Calculated properties

Experiment gives unstrained Ge2SSe (alloy, Pnma) a smallest direct gap of 1.38 eV (polarised absorption and photoreflectance). We ran rev-vdW-DF2 on orthorhombic Ge$_2$SSe (space group Pmn2$_1$) (+2.4% equibiaxial strain in (010)) and found that its calculated lowest direct band-gap energy E$_{dir}$ is 1.136 eV.